Computed values

When CaWO4 (space group I41/a) is calculated with r2SCAN+U (remark: without LO-TO splitting), the highest-frequency Γ mode without LO–TO splitting is 924 cm^-1. In the lab, it shows a highest zone-centre phonon of 912 cm⁻¹ (scheelite, single crystal, Raman, Ag mode).
When Pb2WO5 (space group C2/m) is calculated with r2SCAN+U (remark: without LO-TO splitting), the highest-frequency Γ mode without LO–TO splitting is 945 cm^-1. Experiment gives Pb2WO5 (C2/m) a highest zone-centre phonon of 923 cm⁻¹ (powder, Raman and infrared spectroscopy).